Calculated properties

Cd2ZnSeTe2 [Imm2] was studied in LDA, where its reciprocal of the direction-averaged inverse hole effective mass equals 0.131 m₀.
RbYMn2O6 [P-6m2] was studied in GGA-PBE, where its length of lattice vector a equals 5.440 angstrom, its lattice parameter c equals 4.854 angstrom, its density ρ equals 5.075 g/cm^3 and its mean nearest-neighbour distance equals 2.071 angstrom.
NiSe [Fm-3m] was studied in GGA-PBE, where its mean atomic volume equals 15.7 Å³/atom. Experiment gives NiSe (P63/mmc) a volume of 15.55 Å³/atom (diffraction).
Within MACE-MPA-0 (machine-learned potential), PdTiSi2 [Pmn21] is found to have a mean atomic volume of 15.4 Å³/atom.
CdI2-type HfS2 (-1% biaxial strain in the (0001) plane) was studied in HSE03, where its calculated band gap Eg equals 1.35 eV. When unstrained HfS2 (P-3m1) is measured, the band gap is 1.96 eV.
Within GGA-PBEsol, ZrO2 [P42/nmc] (+1% uniaxial strain along [110]) is found to have a calculated smallest valence-to-conduction band gap at the same k-point of 4.015 eV. Measurements on ZrO2 (tetragonal, P42/nmc) find a smallest direct gap of 5.87 eV (film, nanostructure, 5 nm layers in Al2O3 nanolaminate, Al2O3 absorption subtracted, optical transmission and reflection).
Within GGA-PBE, Pt2Al3 [P-3m1] is found to have an out-of-plane (c-axis) ρλ product of 27.71 10⁻¹⁶ Ω m².
Within MACE-MPA-0 (machine-learned potential), Sn4ZnS5 [I4/mmm] is found to have a mean atomic volume of 25.5 Å³/atom.